{"compound": "MoIr7", "space_group": "No. 225", "method": "HSEsol", "density of states within about 0.2 eV of the Fermi level [states/eV per atom]": 0.567, "shear modulus (Hill average) [GPa]": 278.5, "Young's modulus (Hill average) [GPa]": 682.1, "elastic constant C11 [GPa]": 702.3, "elastic constant C12 [GPa]": 267.9, "elastic constant C44 [GPa]": 328.9}
{"compound": "FePt2Sb", "space_group": "No. 139", "system": "at the lattice parameters of FeRh2Sb", "method": "DFT (PBEsol)", "remark": "without LO-TO splitting", "top optical phonon [cm-1]": 230}
{"compound": "ZnInGaSe2STe", "space_group": "P1", "method": "r²SCAN+D3(BJ)", "remark": "doubtful: it includes the strain energy of another functional's geometry", "energy of mixing from ZnInGaSe3Te and ZnInGaS3Te in the P1 structure [meV/atom]": 1.781}
{"compound": "β-HgS", "method": "PET-MAD-S 1.6+D3(BJ) (machine-learned potential)", "volume [Å³/atom]": 26, "measured": "volume = 25.05 Å³/atom (diffraction)"}